We ran MACE-MPA-0 (machine-learned potential) on CrC [Fm$\bar{3}$m] (remark: without LO-TO splitting) and found that its highest Γ-point phonon frequency is 187 cm^-1.
We ran DFT (PBE) on VWSSe$_{3}$ [P3m1] (+2% equibiaxial strain in (0001)) and found that its D(E) averaged from about 0.2 eV below to about 0.2 eV above E$_{F}$ is 0.172 states/eV per atom, its electron spin polarization in an energy window around E$_{F}$ is -46.75 % and its maximum local spin moment is 1.147 μ_B.
As measured, WO3 (phase not stated) has a band gap of 2.8 eV (orthorhombic). When WO3 [Pm-3m] is calculated with DFT (PBEsol), the calculated band gap E$_{g}$ is 0.55 eV.
We ran DFT (PBE) on TaCrN$_{2}$ [P$\bar{3}$m1] and found that its V/N is 9.8 A^3/atom.
When antifluorite Li$_{2}$Se [Fm$\bar{3}$m] is calculated with HSE06@PBE, the calculated direct band gap is 4.278 eV.
When Mg3Zn5O8 [Pm] (+2.25% shear strain between [001] and [010]) is calculated with PBEsol+D3 (remark: doubtful: the differences between the cells may be largely numerical noise or rounding), the harmonic mean of the directional hole effective masses is 0.777 m_0.
When Ba$_{2}$ZrSnO$_{6}$ [P4/mmm] is calculated with DFT (PBEsol), the stiffness matrix element C33 is 300.0 GPa, the stiffness matrix element C44 is 89.07 GPa, the isotropic Poisson ratio (VRH) is 0.248, the polycrystalline P-wave velocity is 6.528 km s⁻¹, the polycrystalline transverse sound velocity is 3.779 km s⁻¹ and the Debye temperature from elastic constants is 514.3 K.
When Ga$_{2}$Ge$_{2}$Se$_{2}$S$_{3}$ [P3m1] is calculated with rev-vdW-DF2, the mass per unit volume is 4.851 g/cm^3, the mean nearest-neighbour distance is 2.577 Å, the a-axis lattice constant is 3.735 Å and the cell parameter along the c axis is 15.27 Å.
In experiments on unstrained C (diamond, Fd-3m), the density is 3.51 g/cm³ (type IIa). We ran DFT (PBE) on C [Fd$\bar{3}$m] (under uniaxial strain of +3% in the [001] direction) and found that its mass per unit volume is 3.413 g/cm^3, its mean nearest-neighbour distance is 1.560 Å, its shortest center-to-vertex distance in the C coordination polyhedron is 1.560 Å, its longest C–neighbour distance in the first coordination sphere is 1.560 Å and its average strain perpendicular to the loading direction is -0.269 %.
When RuNiGe2 [P4/mmm] is calculated with DFT (PBEsol), the D(E) averaged from about 0.2 eV below to about 0.2 eV above E$_{F}$ is 0.560 states/eV per atom.
As measured, LaTaO4 (Cmc21) has a volume of 13.72 Å³/atom (diffraction). We ran DFT (PBE) on LaTaO$_{4}$ [P$\bar{4}$m2] and found that its V/N is 12.8 A^3/atom.
We ran r2SCAN meta-GGA on GaAl$_{2}$P$_{3}$ [P3m1] and found that its lowest optical-branch frequency at the BZ center (negative for an imaginary mode) is 87.48 cm^-1 and its mean electronic dielectric constant ε$_{∞}$ is 7.977.
When InAl$_{2}$BN$_{4}$ [Cm] is calculated with PBE+D3(BJ), the average electron effective mass is 0.32 m_0.
We ran SevenNet-0 (machine-learned potential) on K$_{3}$Cu$_{3}$As$_{2}$ [R$\bar{3}$m] (-3% equibiaxial strain in (0001)) and found that its V/N is 24.4 A^3/atom.
In the lab, Ta0.5Hf0.5C (alloy, rock salt, Fm-3m) shows a density of 13.6 g/cm³ (X-ray diffraction). We ran DFT (PBE) on HfTaC2 [P4/mmm] and found that its a-axis lattice constant is 3.225 Å, its cell parameter along the c axis is 4.539 Å, its mass per unit volume is 13.48 g/cm^3 and its mean nearest-neighbour distance is 2.270 Å.
We ran DFT-LDA on ScBiAl$_{2}$O$_{6}$ [I$\bar{4}$2m] (external pressure of 5 GPa) and found that its a-axis lattice constant is 5.096 Å, its cell parameter along the c axis is 7.366 Å, its mass per unit volume is 7.013 g/cm^3, its mean nearest-neighbour distance is 1.939 Å, its shortest center-to-vertex distance in the O coordination polyhedron is 1.841 Å and its longest O–neighbour distance in the first coordination sphere is 1.870 Å.
We ran DFT (PBE) on ordered Mg$_{0.5}$Zn$_{0.5}$F$_{2}$ [Cmmm] (remark: doubtful) and found that its lowest optical-branch frequency at the BZ center (negative for an imaginary mode) is 82.71 cm^-1.
When Ti$_{2}$CN [P3m1] is calculated with DFT (PBEsol), the calculated band gap E$_{g}$ is 0.00 eV.
We ran MACE-MPA-0 (machine-learned potential) on TiTaC [R3m] and found that its V/N is 13.5 A^3/atom.
When Eu$_{3}$FeO [Pm$\bar{3}$m] is calculated with DFT (PBE) (remark: doubtful), the D(E) averaged from about 0.2 eV below to about 0.2 eV above E$_{F}$ is 2.763 states/eV per atom and the electron spin polarization in an energy window around E$_{F}$ is 21.87 %.
We ran DFT (PBEsol) on Si2CGe [P3m1] and found that its D(E) averaged from about 0.2 eV below to about 0.2 eV above E$_{F}$ is 0.189 states/eV per atom.
When V2Ir3Cu3 [P-4m2] is calculated with PET-OMat-S (machine-learned potential), the ΔE$_{f}$ is -0.13 eV atom⁻¹.
We ran DFT (PBE) on rhombohedral Sb (under uniaxial strain of +1% in the [11$\bar{2}$0] direction) and found that its energy relative to the unstrained structure is 0.627 meV/atom and its uniaxial stress (+ tensile, − compressive) is 0.612 GPa.
When CoCu [P$\bar{6}$m2] is calculated with DFT (PBEsol), the V/N is 11.0 A^3/atom.